DFT-PBEsol predicts that Al2NP (11-20) (P3m1) (6.9 Å thin film) has a theoretical smallest direct gap of 1.480 eV.
DFT-PBEsol gives Ga2AlSb3 (010) (Imm2) (19.5 Å thin film) a theoretical smallest direct gap of 0.839 eV.
HSEsol predicts that BiSbTe3 (R3m) has a theoretical smallest direct gap of 0.510 eV.
GLLB-SC gives a nanosheet of ordered SnS1.5Se0.5 (Cm) (number of layers: 1) a theoretical smallest direct gap of 2.072 eV.
hybrid DFT (HSE06) predicts that a (001) surface slab of cesium chloride (thickness ≈ 14 Å, Rb substituted for the outermost Cs) has a theoretical smallest direct gap of 5.902 eV.
r2SCAN+rVV10 predicts that zinc-blende Si0.5Ge0.5 has a theoretical smallest direct gap of 2.182 eV.
optB88-vdW gives Li4AuCuSb2 (11-20) (R3m) (11.3 Å thin film) a theoretical smallest direct gap of 0.233 eV.
DFT (LDA) predicts that the (100) surface of Te5Se (C2) (11.8 Å film) has a theoretical smallest direct gap of 0.665 eV.
DFT (LDA) predicts that Pb2SnTiO6 (I4/m) has a theoretical smallest direct gap of 2.166 eV.
PBE+D3(BJ) gives a nanosheet of In3Se2S (Cm) (2 ML) a theoretical smallest direct gap of 1.201 eV.
DFT-PBEsol predicts that Li2Sr2CTe (100) (Pmn2_1) (8.2 Å thin film) has a theoretical smallest direct gap of 0.289 eV.
DFT (r2SCAN) gives TiSiC2 (11-20) (P3m1) (9.7 Å thin film) a theoretical smallest direct gap of 1.178 eV.
PBE+D3 gives beta-silicon nitride (0001) (7.3 Å thin film) a theoretical smallest direct gap of 1.865 eV. Experiment gives bulk Si3N4 (Fd-3m) a band gap of 4.85 eV (powder, soft X-ray emission and absorption).
DFT (r2SCAN) gives ordered Mg0.5Cd0.5S (11-20) (P3m1) (6.1 Å thin film) a theoretical smallest direct gap of 3.049 eV.
DFT (LDA) predicts that a nanosheet of orthorhombic germanium monosulfide (4 ML) has a theoretical smallest direct gap of 1.243 eV. In experiments on bulk GeS (Pnma), the smallest direct gap is 1.7 eV (single crystal, 20 K, photoreflectance).
HSE06@PBE gives the (010) surface of KLiAu2S2 (Amm2) (11.7 Å film) (remark: doubtful: the cells may differ in a second way, such as a distortion that only some of them made, so their differences needn't come from the stated change) a theoretical smallest direct gap of 2.712 eV.
PBE+D3(BJ) gives a sheet of YCl3 (C2/m) (1 layer) a theoretical smallest direct gap of 4.984 eV.
optB86b-vdW predicts that a nanosheet of YBiSSe2 (R3m) (3 ML) (remark: doubtful: the gap is so narrow that the bands may be crossed or inverted) has a theoretical smallest direct gap of 0.187 eV.
HSE06@PBE gives rutile tin dioxide (110) (P4_2/mnm) (13.5 Å thin film) a theoretical smallest direct gap of 2.396 eV. Experimentally, bulk SnO2 (P42/mnm) has a band gap of 3.6 eV (bulk).
DFT-PBEsol gives La2YLuO6 (11-20) (P3m1) (3.8 Å thin film) a theoretical smallest direct gap of 2.928 eV.
PBE0@PBE gives Li4SrP2 (R-3m) a theoretical smallest direct gap of 3.209 eV.
DFT (LDA) predicts that digallium pentatelluride (I4/m) has a theoretical smallest direct gap of 1.010 eV. In experiments on Ga2Te5 (I4/m), the smallest direct gap is 1.36 eV (film, optical absorption corrected for scattering).
DFT-PBE predicts that α-tin monosulfide (010) (6.0 Å thin film) has a theoretical smallest direct gap of 1.013 eV. In experiments on bulk SnS (alpha-SnS, orthorhombic Pnma), the smallest direct gap is 1.39 eV (single crystal, 27 K, spectroscopic ellipsometry).
DFT (r2SCAN) gives Janus SnSSe (P3m1) a theoretical smallest direct gap of 1.658 eV.
hybrid DFT (HSE06) predicts that a sheet of InOCl (Pmmn) (1 layer) has a theoretical smallest direct gap of 4.389 eV.
DFT (LDA) predicts that CsHClF (010) (Ima2) (3.4 Å thin film) has a theoretical smallest direct gap of 4.834 eV.
rev-vdW-DF2 gives a nanosheet of MoSSe (Cm) (2 ML) a theoretical smallest direct gap of 1.328 eV.
DFT-PBE predicts that YSc4N5 (C2/m) (remark: doubtful: the gap is so narrow that the bands may be crossed or inverted) has a theoretical smallest direct gap of 0.806 eV.
PW91 gives the (11-20) surface of SiSn (R-3m) (8.5 Å film, hydrogen-capped) a theoretical smallest direct gap of 0.983 eV.
hybrid DFT (HSE06) predicts that BiSbSeTe2 (R3m) has a theoretical smallest direct gap of 0.201 eV.
PBE0@PBE gives ordered In0.5Ga0.5P (110) (Pmn2_1) (10.7 Å thin film) a theoretical smallest direct gap of 2.539 eV. In experiments on bulk In0.5Ga0.5P (alloy, F-43m), the band gap is 1.9 eV (295 K).
DFT-PBEsol predicts that ilmenite potassium metaantimonate has a theoretical smallest direct gap of 3.030 eV.